Zn2CdCaBr8 (P-1) | PBE+D3(BJ) | formation energy per atom: -1.32 eV per atom
β-Si3N4 (P63/m) | r2SCAN (remark: doubtful: it includes the strain energy of another functional's geometry) | formation energy per atom: -1.33 eV per atom [experimental value: formation enthalpy = -828 kJ/mol, or -1.226 eV/atom (powder, 298.15 K, fluorine combustion calorimetry)]
zinc silicon nitride (ZnSiN2) (R3m) | PET-MAD-S 1.6 (machine-learned potential) | formation energy per atom: -0.69 eV per atom
V3NbTa2N6 (P31m) | PBEsol | formation energy per atom: -0.96 eV per atom
CuGaI4 (C2/m), sheet, 1 layer | PET-OMat-S+D3(BJ) (machine-learned potential) | formation energy per atom: -0.45 eV per atom
cesium strontium chloride (CsSrCl3) (Cmcm) | PBE | formation energy per atom: -2.36 eV per atom
Ti3Co2Si3 (Cmcm) | PBEsol (remark: doubtful: it includes the strain energy of another functional's geometry) | formation energy per atom: -0.84 eV per atom
Sb2SeTe2 (Cm) | rev-vdW-DF2 | formation energy per atom: -0.18 eV per atom
TiSn2Se6 (C2/m) | PBE+D3(BJ) | formation energy per atom: -0.56 eV per atom
Tl4Se3S (Fmm2) | r2SCAN | formation energy per atom: -0.37 eV per atom
Bi5SbTe9 (Cm) | PBE+D3(BJ) | formation energy per atom: -0.21 eV per atom
In2Sc2YN5 (Imm2) | PW91 (remark: doubtful: it includes the strain energy of another functional's geometry) | formation energy per atom: -0.98 eV per atom